Simulation summary

BaTiO3 (space group Amm2), Fe substituting for Ti, under +0.5% of biaxial strain in the (001) plane, 1 in 6
functional: DFT (PBE)
substitution energy: 6.34 eV

MoReS4 (space group Cm), sheet, 3 layers
functional: PBE+D3(BJ)
cleavage energy: 0.59 J/m²

Ge3SiO8 (space group P2), neutral O vacancy (site 2 of 4), 24-atom cell
functional: DFT (PBE)
mean outward shift of the defect site's first shell of neighbours: -0.064 Å
largest shift of a host atom: 0.319 Å

(110) CsCl-type TiZn surface, thickness t = 13.1 Å
functional: DFT-LDA
remark: doubtful: it includes the strain energy of another functional's geometry
surface energy: 2.26 J/m²

(112̄0) lanthanum oxyselenide surface (space group P3̄m1), thickness t = 6.1 Å
functional: DFT (PBEsol)
mean distance to the nearest neighbour: 2.444 Å
distance between the film's outermost nuclei: 4.374 Å
shortest distance between two atoms: 2.251 Å

NiAs-type ScTe (space group P63/mmc), (10-10) surface, 7.0 Å film
functional: MACE-MPA-0 (machine-learned potential)
surface energy: 0.55 J/m²

ordered PdGe₀.₂₅Si₀.₇₅ (space group Pm)
functional: PET-OMat-S (machine-learned potential)
energy of formation: -0.50 eV per atom

(112̄0) TiTaNbC₃ surface (space group P3m1), thickness t = 4.6 Å
functional: r2SCAN meta-GGA
work function: 3.97 eV

ScZnInO₄ (space group R3m), Ga atom occupying a Zn lattice site, 1-in-4 replacement
functional: SevenNet-l3i5 (machine-learned potential)
substitution energy: -0.31 eV

V2CO2 (space group I-4m2), sheet, 2 layers
functional: PBE+D3(BJ)
work function: 5.31 eV

Pb₄SnSe₅ (space group I4/mmm)
functional: PET-OMat-S (machine-learned potential)
energy of formation: -0.54 eV per atom

rock-salt TaC (space group Fm-3m), (001) surface, 4.5 Å film
functional: DFT (PBE)
work function: 3.29 eV
experiment: work function 4.3 eV ((001) face, experiment quoted from Aizawa)

Y₃ScO₆ (space group R3), neutral vacant O site (site 1 of 2), pure-element reservoirs, 30-atom supercell
functional: SevenNet-l3i5 (machine-learned potential)
defect formation energy: 7.18 eV

tungsten(IV) sulfide (space group P6₃/mmc), neutral vacant W site, S-rich limit, 24-atom supercell
functional: rev-vdW-DF2
defect formation energy: 3.17 eV

LaY₂ (space group P6̄m2), Ca atom occupying an Y lattice site (next to 12 Y), Ca doping level: 6.25%
functional: DFT (PBE)
density of states within about 0.4 eV of the Fermi level: 1.739 states/eV per atom

BiSbTe3, neutral Te vacancy (next to 1 Bi and 2 Sb) in a sheet, 20-atom cell
functional: PBE+rVV10L
remark: doubtful
electron affinity: 4.39 eV

AlB₅N₆ (space group Cm), neutral vacant N site (site 6 of 6), pure-element reservoirs, 36-atom supercell
functional: rVV10
defect formation energy: 6.38 eV

(010) TiMo surface (space group Cmmm), thickness t = 4.6 Å
functional: DFT-LDA
mean distance to the nearest neighbour: 2.600 Å
distance between the film's outermost nuclei: 2.195 Å
shortest distance between two atoms: 2.588 Å

ZrMoO₅ (space group Pm)
functional: HSE06 hybrid DFT
calculated band gap: 1.86 eV

(111) simple cubic germanium surface, thickness t = 7.7 Å
functional: DFT (PBE)
density of states within about 0.2 eV of the Fermi level: 0.488 states/eV per atom

ZrMoS₄ (space group P6̄m2)
functional: GFN1-xTB (tight binding)
remark: doubtful: it relaxed to a cell whose proportions differ from the given one's by over 8%
bulk modulus: 53 GPa

alpha-caesium chloride (space group Pm3̄m), neutral vacant Cs site, 32-atom simulation cell
functional: DFT (PBE)
remark: doubtful: the moment doesn't fit the electron count, so bands are partly filled on this k-mesh
net spin moment of the cell: 0.834 μB
largest spin moment on one atom: 0.064 μB

CrSi2 (space group P6422), (0001) surface, 12.7 Å film
functional: SevenNet-0 (machine-learned potential)
surface energy: 1.51 J/m²

(110) γ-copper monoiodide surface, thickness t = 6.3 Å
functional: optB88-vdW
surface energy: 0.26 J/m²